r2SCAN run on Ga10Ni17Ba3 (space group R-3m, no. 166) finished: volume = 15.4 Å³ per atom
r2SCAN run on AlSc2Cu3O6 (space group P63/mcm, no. 193) finished: volume = 11.8 Å³ per atom
r2SCAN run on FeGe (space group Immm, no. 71) finished: volume = 14.5 Å³ per atom [measured: FeGe (P213): volume 12.89 Å³/atom (diffraction)]
HSEsol run on CsTaN2 (space group I-42d) finished: volume = 20.6 Å³ per atom